DFT results

RhO2 (P42/mnm), (110) surface, 9.5 Å film
functional: r2SCAN+rVV10
work function: 6.68 eV

Au, (111) face, film thickness 14.2 Å
functional: rSCAN
work function: 5.26 eV
lab value: work function = 5.5 eV ((111) face, two-photon photoemission)

NbWSi4 (C2/m), (100) surface, 4.0 Å film
functional: rSCAN
work function: 4.49 eV

monoclinic Se1 Te1 W1 (Pm), isolated sheet, 2 layers thick
functional: PBE
remark: doubtful
work function: 4.33 eV

CoNiSi2 (Pmn21), (010) surface, 10.3 Å film
functional: RPBE
work function: 4.66 eV

hafnium selenide (HfSe2), Sb dopant on a Se site in a sheet, in-plane εxx = εyy = -0.8%, 1/24 substitution
functional: PBEsol
work function: 5.43 eV

cobalt silicide (CoSi2), slab cut parallel to the (110) plane, thickness ≈ 8 Å, Fe substituted for the outermost Si
functional: PBEsol
work function: 4.80 eV

monoclinic Ge1 Ru2 Si1 (P2_1), (100) face, film thickness 9.5 Å
functional: PBE
work function: 4.46 eV